Calculated properties

Q: What does TM give for Fe$_5$Ga$_2$Si [I4/mmm] (remark: doubtful: it includes the strain energy of another functional's geometry)?
A: The heat of formation is -0.27 eV/atom.

Q: What does LAK give for Pb2FeMoO6 [Fm-3m] (remark: doubtful)?
A: The net magnetization is 0.40 μB/atom.

Q: What does DFT (LDA) give for C$_4$H$_6$O [C2/c]?
A: The average volume per atom is 7.3 Å^3/atom.
Measurements on C4H6O (C2/c) find a volume of 9.19 Å³/atom (200 K, diffraction).

Q: What does DFT-PBEsol give for AlPO$_2$Se$_2$ [P1]?
A: The static relative permittivity is 6.9.

Task: estimate the GAM result for Y$_3$Pt$_2$In$_3$ [P$\bar{6}$2m] (remark: doubtful).
Answer: DOS near E$_F$ (about ±0.2 eV) 0.566 states/eV per atom

Task: estimate the DFT-PBEsol result for NiAgAl$_4$ [P4/mmm].
Answer: average volume per atom 16.6 Å^3/atom

Task: estimate the BEEF-vdW result for Co$_2$IrNi$_3$Ga$_2$ [P$\bar{4}$m2].
Answer: heat of formation -0.20 eV/atom

Task: estimate the r2SCAN+rVV10 result for Fe$_2$Ga$_2$S$_5$ [P6$_3$/mmc].
Answer: average volume per atom 17.1 Å^3/atom

Q: What does SevenNet-l3i5 (machine-learned potential) give for Sr$_4$CuAuAs$_2$ [I4mm]?
A: The heat of formation is -0.79 eV/atom.

Q: What does BEEF-vdW give for La2Cu2O5 [Pbam] (+2.4% biaxial strain in the (001) plane)?
A: The DOS near E$_F$ (about ±0.4 eV) is 0.254 states/eV per atom.

Q: What does DFT-PBEsol give for Ti2CoAl2 [R3m]?
A: The DOS near E$_F$ (about ±0.2 eV) is 0.933 states/eV per atom, the spin polarization near the Fermi level is -7.52 % and the maximum site-projected spin moment is 0.461 μ_B.

Q: What does PBE0 give for Na$_2$FeO$_4$ [Cmcm]?
A: The computed E$_g$ is 3.55 eV.